Crystal & Space group & Method & Volume [Å³/atom] & measured \\
\hline
TaNb3 & Fm-3m & PBEsol & 18 & - \\
TiNbCu4 & Amm2 & PET-OMAD-S (machine-learned potential) & 13 & - \\
rutile-type silica & - & LDA & 8 & volume = 7.76 Å³/atom (diffraction) \\
cubic BaSnO3 & Pm-3m & PBEsol & 14 & volume = 13.87 Å³/atom (diffraction) \\